Compound; Symmetry; Case; Method; Remark; Result; experimental value
Ag (silver); -; at 3 GPa; PBE; -; "mean carrier speed at the Fermi energy 14.30 10⁵ m/s; direction-averaged Drude plasma frequency 9.337 eV; (ρλ)_avg over directions 8.212 10⁻¹⁶ Ω m²"; Ag (Fm-3m) at ambient pressure: plasma energy 9.1 eV (Drude model parameter)
AuCu3-type YIn3; Pm-3m; at 4 GPa; r2SCAN; doubtful; mean carrier speed at the Fermi energy 7.126 10⁵ m/s; -
PtCuAl2; P3m1; -; r2SCAN; doubtful; "mean carrier speed at the Fermi energy 7.445 10⁵ m/s; (ρλ)_avg over directions 10.71 10⁻¹⁶ Ω m²; resistivity–mean free path product in the basal plane 11.20 10⁻¹⁶ Ω m²; c-axis resistivity scaling figure of merit (ρ0λ) 9.859 10⁻¹⁶ Ω m²"; -
D022 TaAl3; I4/mmm; -; PBEsol; -; mean carrier speed at the Fermi energy 3.540 10⁵ m/s; -
Ni3Ge; Pm-3m; lattice parameters set to Ni3Sn values; LDA; -; "mean carrier speed at the Fermi energy 1.324 10⁵ m/s; largest atomic spin magnetic moment 0.000 μ_B"; -
TaSbS2; P-6m2; -; r2SCAN+SOC; doubtful; mean carrier speed at the Fermi energy 8.146 10⁵ m/s; -
hexagonal close-packed rhenium; -; +2.4% biaxial strain parallel to (0001); PBEsol; doubtful; mean carrier speed at the Fermi energy 4.488 10⁵ m/s; -
AgPt; P-3m1; lattice parameters set to AgAl values; PBEsol; doubtful; mean carrier speed at the Fermi energy 3.733 10⁵ m/s; -
RuCu2Al; F-43m; -; AM05; -; mean carrier speed at the Fermi energy 5.054 10⁵ m/s; -
L12 ScGa3; -; -2.25% biaxial strain parallel to (111); PBE; doubtful; mean carrier speed at the Fermi energy 6.123 10⁵ m/s; -
AgSn3; P-6m2; -; optB88-vdW; doubtful; mean carrier speed at the Fermi energy 9.380 10⁵ m/s; -
Ti2CuAg; P4/mmm; -; PBE; doubtful; mean carrier speed at the Fermi energy 2.973 10⁵ m/s; -
LaIn3; Pm-3m; +3% uniaxial strain along [110]; revPBE; doubtful; mean carrier speed at the Fermi energy 5.690 10⁵ m/s; -
B1 zinc selenide; -; -; PBE+D3; -; "mean carrier speed at the Fermi energy 4.942 10⁵ m/s; relative energy vs. the sphalerite-type polymorph 266.4 meV/atom"; -
Ag2CuIn; I-4m2; lattice parameters set to Ag2CuAl values; r2SCAN; doubtful; mean carrier speed at the Fermi energy 11.78 10⁵ m/s; -
epsilon-titanium hydride; I4/mmm; at 9 GPa; PBEsol; doubtful; mean carrier speed at the Fermi energy 2.812 10⁵ m/s; -
Hf2CO; R3m; on the lattice of Hf2CN; r2SCAN+D3(BJ)-ATM; doubtful; mean carrier speed at the Fermi energy 3.467 10⁵ m/s; -
B2 PdCu; Pm-3m; at 10 GPa; r2SCAN; -; "mean carrier speed at the Fermi energy 4.339 10⁵ m/s; direction-averaged Drude plasma frequency 6.250 eV; (ρλ)_avg over directions 9.044 10⁻¹⁶ Ω m²"; -
hcp Mg; P63/mmc; at 0.5 GPa; PBEsol; -; "mean carrier speed at the Fermi energy 10.35 10⁵ m/s; polycrystalline shear modulus in the Voigt-Reuss-Hill approximation 21.04 GPa; Young's modulus (Voigt–Reuss–Hill average) 53.71 GPa; elastic constant C11 70.15 GPa; elastic constant C12 29.66 GPa; elastic constant C13 21.93 GPa"; "Mg (P63/mmc) at ambient pressure: shear modulus 17 GPa (approximate engineering value); Mg (hcp, P63/mmc) at ambient pressure: C11 59.7 GPa (single crystal, 298 K), C12 26.1 GPa, C13 21.8 GPa; Mg (hexagonal, P63/mmc) at ambient pressure: Young's modulus 44.7 GPa (298 K)"
KSn; Cmcm; -; PBEsol; doubtful; mean carrier speed at the Fermi energy 4.428 10⁵ m/s; -
L12 TiPd3; -; -; LDA; -; mean carrier speed at the Fermi energy 2.594 10⁵ m/s; -
CoSn; Pm-3m; -; PBEsol; doubtful; mean carrier speed at the Fermi energy 2.393 10⁵ m/s; -
D022 vanadium trialuminide; -; at 6 GPa; PBE; -; mean carrier speed at the Fermi energy 2.197 10⁵ m/s; -
Ag3Sn; Pm-3m; -; r2SCAN; -; "mean carrier speed at the Fermi energy 12.17 10⁵ m/s; direction-averaged Drude plasma frequency 8.091 eV; (ρλ)_avg over directions 9.559 10⁻¹⁶ Ω m²"; -
L10 NiCu; P4/mmm; -; LDA; -; mean carrier speed at the Fermi energy 2.977 10⁵ m/s; -
cubic rhenium trioxide; -; -2% biaxial strain parallel to (111); PBEsol; -; "mean carrier speed at the Fermi energy 8.912 10⁵ m/s; direction-averaged Drude plasma frequency 5.907 eV; intraband plasma energy for polarisation parallel to the basal plane 5.849 eV; c-axis Drude plasma frequency 6.021 eV; (ρλ)_avg over directions 12.74 10⁻¹⁶ Ω m²; resistivity–mean free path product in the basal plane 12.87 10⁻¹⁶ Ω m²"; "ReO3 (Pm-3m): plasma energy 5.5 eV (by Drude analysis of optical data, on a bulk sample); unstrained ReO3 (Pm-3m): plasma energy 5.5 eV"
B11 TiAg; P4/nmm; -; r2SCAN; doubtful; mean carrier speed at the Fermi energy 2.861 10⁵ m/s; -
B2 CoAl; Pm-3m; +1% uniaxial strain along [001]; optB88-vdW; doubtful; mean carrier speed at the Fermi energy 2.840 10⁵ m/s; -
SnSb (tin antimonide); Fm-3m; lattice parameters set to SnAs values; r2SCAN; -; "mean carrier speed at the Fermi energy 16.95 10⁵ m/s; direction-averaged Drude plasma frequency 9.597 eV; (ρλ)_avg over directions 9.277 10⁻¹⁶ Ω m²"; -
SiPt; Pmma; -; PBE; doubtful; mean carrier speed at the Fermi energy 6.313 10⁵ m/s; -
Heusler TiRu2Al; Fm-3m; -; r2SCAN; -; mean carrier speed at the Fermi energy 3.464 10⁵ m/s; -
B2 IrAl; -; at 6 GPa; r2SCAN; -; "mean carrier speed at the Fermi energy 4.356 10⁵ m/s; direction-averaged Drude plasma frequency 4.370 eV; (ρλ)_avg over directions 24.15 10⁻¹⁶ Ω m²"; -